Computed values

Formula  Space group  Method  Result  experimental value
2H-SiC  P63mc  MACE-MPA-0 (machine-learned potential)  average volume per atom 10.6 Å³ per atom  volume 10.34 Å³/atom (diffraction)
LaRhBC  P4/nmm, tetragonal  DFT (r2SCAN)  formation energy per atom -0.54 eV per atom  -